Calculated properties

YKOS (Pmm2, orthorhombic) by LAK -> atomic volume 27.1 A^3/atom
MgNiGeO4 (Imma) by PBE+U -> atomic volume 10.6 A^3/atom
MnP-type nickel germanide by r²SCAN -> atomic volume 13.3 A^3/atom [experimental value: volume 13.40 Å³/atom (diffraction)]
HfSi2O6 (C2) by r²SCAN -> atomic volume 15.1 A^3/atom